Compound, Symmetry, System, Method, Remark, Result, lab value
Sn2CaTe3, "Immm, no. 71", -, MACE-MPA-0 (machine-learned potential), -, volume 33.2 Å^3/atom, -
CrFePt6, P4/mmm, +1.6% biaxial strain in the (110) plane, v2-sregTM, -, magnetic moment per atom 0.95 μB/atom, -
potassium niobate (KNbO3), "Pm-3m, no. 221", +1% uniaxial strain along [001], PBEsol, -, volume 12.7 Å^3/atom, unstrained KNbO3 (P4mm): volume = 12.98 Å³/atom (diffraction)
C10H10I2N2Pd, "C2/m, no. 12", -, rVV10, doubtful: the cell isn't fully relaxed, computed VBM–CBM gap 1.44 eV, -
SnLa4PTe2, "P2/m, no. 10", -, r²SCAN+SOC, -, volume 33.2 Å^3/atom, -
carbon tetrabromide (CBr4), "C2/c, no. 15", at 8 GPa, rVV10, -, volume 21.5 Å^3/atom, -
CuPtRhTi, "Pmmm, no. 47", -, HSE06, -, bulk elastic modulus 224 GPa, -
AgRhMg5, "P4/mmm, no. 123", -, AM05, -, single-crystal elastic constant C33 75.76 GPa; single-crystal elastic constant C44 31.28 GPa; Poisson's ratio from the Hill-averaged bulk and shear moduli 0.315; longitudinal wave velocity of the polycrystalline aggregate 4.898 km s⁻¹; v_t (polycrystal) 2.546 km s⁻¹; Θ_D (elastic) 314.0 K, -
C7H6N4S, P-1, -, r²SCAN+D3(BJ), -, computed min. direct gap 2.213 eV, -
ZnNiY2, "P4/mmm, no. 123", -, HISS, without LO-TO splitting, maximum zone-center phonon frequency (no LO-TO splitting) 176 1/cm, -
ZnSr2O2Cl2, "C2/m, no. 12", -, PBEsol, -, computed min. direct gap 4.087 eV, -
ZnAg2SiO4, "I-4, no. 82", -, SCAN, doubtful, harmonic mean of the directional hole effective masses 2.382 mₑ, -
V2NbTaS6, "R3, no. 146", -, r2SCAN, -, DOS near E_F (about ±0.2 eV) 0.500 states/eV per atom, -
C5H9NO3S, "P1, no. 1", -, optB88-vdW, -, volume 9.0 Å^3/atom, "volume = 9.70 Å³/atom (298 K, diffraction)"
PdBa2S, "Fd-3m, no. 227", -, HSE12s, -, computed VBM–CBM gap 1.16 eV, -
yttrium heptatantalate (YTa7O19), "P-6c2, no. 188", +0.5% biaxial strain in the (0001) plane, r2SCAN, -, minimum optical phonon frequency ω_min at the Γ point (imaginary modes negative) 41.65 1/cm; average high-frequency dielectric constant 5.062; long-wavelength refractive index n_∞ averaged over polarisation directions 2.250; refractive index difference n_e − n_o 0.052, -